Calculated properties

## ScAuSe2 in R-3m, no. 166
r2SCAN+rVV10 results
bulk elastic modulus: 61 GPa

## Pb5In10Zr3Sc2(0 1 0) in F222, no. 22
r2SCAN results
specific surface energy: 0.7 J/m^2

## GaBe2HgCuTe5 in C2, no. 5, H_i center
r2SCAN+rVV10, against HSE06's band edges results
deepest defect level measured from the nearest band edge: 0.58 eV
EC − ED: 0.94 eV
acceptor energy level EA measured from the top of the valence band: 0.58 eV
formation energy of interstitial H⁺ with the Fermi level at the valence band maximum: 1.36 eV

## Ti2V5W2Cd5 in P4/mmm
r2SCAN results
V/N: 17 Å³/atom

## InCuTlLiS4 in I-4, no. 82
r2SCAN results
mass density: 4.79 g cm⁻³
energy relative to competing phases: 17 meV atom⁻¹
cohesive energy: 3.42 eV atom⁻¹

## LaCa3O4 in Pm-3m, no. 221
r2SCAN results
magnetic moment: 0.0 μB per atom

## Au2Hf2N in P-3m1, no. 164
r2SCAN results
mass density: 15.42 g cm⁻³
energy relative to competing phases: 161 meV atom⁻¹
cohesive energy: 5.84 eV atom⁻¹
density of states at the Fermi energy: 0.68 per eV per atom

## In2CdSiP4(1 0 2) in I-42m, no. 121, slab: large
the study of adsorption in HSE06 (starting from r2SCAN+rVV10's structures) results
HSE06-calculated hydrogen adsorption energy ΔE_H: -0.11 eV

## Sc6Ge7Br in Cmcm, no. 63
r2SCAN+rVV10 results
ΔEf: -0.9 eV atom⁻¹

## ordered Ge0.25Si0.75C in P63mc, no. 186
r2SCAN+rVV10 results
mass density: 3.99 g cm⁻³
energy relative to competing phases: 88 meV atom⁻¹
cohesive energy: 6.32 eV atom⁻¹

## Mg4As2Te in P63/mmc, no. 194
r2SCAN results
ΔEf: -0.8 eV atom⁻¹

## K8OSe3 in I4/mmm, no. 139
SCAN results
magnetic moment: 0.0 μB per atom

## ordered GeSe0.5S0.5 in R3m, no. 160
r2SCAN+rVV10 results
magnetic moment: 0.0 μB per atom

## Ti2S3 in P63/mmc
r2SCAN results
remark: the magnetic order is undecided
magnetic moment: 0.0 μB per atom

## Ti2ThK2O7 in Cmc21, no. 36
HSE06 results
calculated VBM–CBM gap: 4.3 eV

## SiSe in C2/m
vdW-DF-cx results
magnetic moment: 0.0 μB per atom

## NH4Cu2Mg2Br7 in Pc, no. 7
r2SCAN results
magnetic moment: 0.0 μB per atom

## CrLa2O6 in C2/c, no. 15
r2SCAN results
ΔEf: -3.0 eV atom⁻¹

## MnGaAsF12 in P1, no. 1
r2SCAN+U+rVV10 results
modulus of rigidity: 16 GPa
Young's modulus: 39 GPa

## ReW18S35 in P3m1, no. 156
HSE06 results
calculated VBM–CBM gap: 1.4 eV

## TiTa4Si2Sb in I4/mcm
r2SCAN results
modulus of rigidity: 115 GPa
Young's modulus: 289 GPa

## Zr2N2Po in I4/mmm, no. 139
r2SCAN results
remark: with spin-orbit coupling
energy relative to competing phases: 114 meV atom⁻¹

## VLi2KSi4O12 in C2, no. 5
r2SCAN results
ΔEf: -2.8 eV atom⁻¹

## Re4WC3 in P63/mmc, no. 194
r2SCAN results
V/N: 11 Å³/atom

## Be2Y2SiO7 in P21, no. 4
r2SCAN results
bulk elastic modulus: 167 GPa

## Co3Ni in Pm-3m
r2SCAN results
mass density: 9.14 g cm⁻³
energy relative to competing phases: 14 meV atom⁻¹
cohesive energy: 4.72 eV atom⁻¹
density of states at the Fermi energy: 0.73 per eV per atom

## MnBi10Te7 in P-3m1, no. 164
r2SCAN+rVV10 results
modulus of rigidity: 21 GPa
Young's modulus: 52 GPa

## ZnRe10Mo3W2Hf8 in C2/m, no. 12
PBEsol results
mass density: 16.30 g cm⁻³
energy relative to competing phases: 8 meV atom⁻¹
density of states at the Fermi energy: 0.66 per eV per atom

## Rb2MoO4 in Fd-3m
r2SCAN+rVV10 results
mass density: 4.10 g cm⁻³
energy relative to competing phases: 61 meV atom⁻¹
cohesive energy: 4.96 eV atom⁻¹
lab value: Rb2MoO4 (C2/m): density = 3.85 g/cm³

## MoTe2 (molybdenum ditelluride) in P-62c, no. 190
r2SCAN+D4 results
calculated Eg (direct): 1.15 eV
lab value: MoTe2 (P63/mmc): smallest direct gap = 1.06 eV (roughly, as the A exciton's energy, at an unstated temperature, by spectroscopic ellipsometry, on exfoliated multilayer flakes)

## ordered Mg0.5Cd0.5Se in P-4m2, no. 115
the study of doping limits (r2SCAN, against HSE06's band edges) results
p-type doping limit above the VBM: 0.15 eV
n-type doping limit below the CBM: -0.58 eV
higher of the two doping limits, each measured into the gap from its band edge: 0.15 eV

## ThCr4La11N20 in P4, no. 75
PBEsol results
ΔEf: -1.3 eV atom⁻¹